DFT results

HSEsol gives a (010) slab of monoclinic CuIn3 [No. 11] (3.9 Å thick film) a calculated band gap of 0.0 eV.
HSE06 predicts that a (0001) slab of D019 Ni3In (4.2 Å thick film) has a calculated band gap of 0.0 eV. Experiment gives bulk Ni3In (P63/mmc) a band gap of 0 eV (a metal, no gap).
HSE06 gives rhombohedral Lu2MoWN6 [No. 146] a calculated band gap of 2.4 eV.
HISS+SOC gives cubic AuNiSb [No. 216] a calculated band gap of 0.0 eV.
HSE06 predicts that a (10-10) film of Ba7Sr4Ca (about 12 Å thick (on the ordered crystal's own axes), with K for the outermost Ba) has a calculated band gap of 0.0 eV.
HSE06 gives a (100) slab of tetragonal BaCo2Ge2 [No. 139] (4.0 Å thick film) a calculated band gap of 0.0 eV.
HSE06 gives tetragonal Rh5AgIn4 [No. 123] a calculated band gap of 0.0 eV.
r2SCAN+D3(BJ) gives triclinic InS [No. 2] a calculated band gap of 1.5 eV. When InS (β, orthorhombic, Pnnm) is measured, the band gap is 2.07 eV (indirect).
HSE06 predicts that a slab cut parallel to the (111) plane of TiAl3 (approximately 9 Å thick) has a calculated band gap of 0.0 eV.
PBE0-1/3 gives orthorhombic K2Li4SbAs [No. 25] a calculated band gap of 2.3 eV.
HSE06 gives a (11-20) slab of trigonal TaVN [No. 156] (4.5 Å thick film) a calculated band gap of 0.0 eV.
TM gives tetragonal MgZrSn [No. 129] a calculated band gap of 0.0 eV.
HSE06 predicts that a slab cut parallel to the (001) plane of ScZnIn2 (t_film ≈ 7 Å, surface ∥ parent {0001}_hex, Mg replacing the outermost In) has a calculated band gap of 0.0 eV.
rev-vdW-DF2 predicts that a (100) slab of tetragonal YTiNbIr2 [No. 119] (4.3 Å thick film) has a calculated band gap of 0.0 eV.
HSE06 predicts that the (010) surface of In2Al2AsSb3 [P1] (11.0 Å film) has a calculated band gap of 1.1 eV.
LDA gives a (10-10) slab of rhombohedral Ag3AuSe2 [No. 155] (6.3 Å thick film) a calculated band gap of 1.2 eV. In the lab, bulk Ag3AuSe2 (I4132) shows a band gap of 0.9 eV (powder, diffuse reflectance).
HSE06 gives a (001) slab of tetragonal Co8Ga [No. 139] (5.2 Å thick film) a calculated band gap of 0.0 eV.
HSEsol+SOC predicts that a slab cut parallel to the (100) plane of SrAg5In (approximately 7 Å thick, with Hg on the outermost Ag sites) has a calculated band gap of 0.0 eV.
HISS gives a (001) slab of monoclinic PtCuZn3 [No. 15] (4.3 Å thick film) a calculated band gap of 0.0 eV.
r2SCAN gives Ag2AuSn4 [C2/m] a calculated band gap of 0.0 eV.
HSE06 predicts that a (001) slab of orthorhombic AgNO3 [No. 18] (5.1 Å thick film) has a calculated band gap of 4.4 eV.
BLYP+D3(BJ) predicts that tetragonal RbNaO [No. 129] has a calculated band gap of 2.3 eV.
HISS predicts that a (010) slab of orthorhombic SnZrS3 [No. 62] (7.4 Å thick film) has a calculated band gap of 2.5 eV. In experiments on bulk SnZrS3 (Pnma), the band gap is 1.16 eV (powder, optical measurement).
HSE06 predicts that a (100) slab of tetragonal Ag3AsS4 [No. 121] (14.1 Å thick film) has a calculated band gap of 1.9 eV.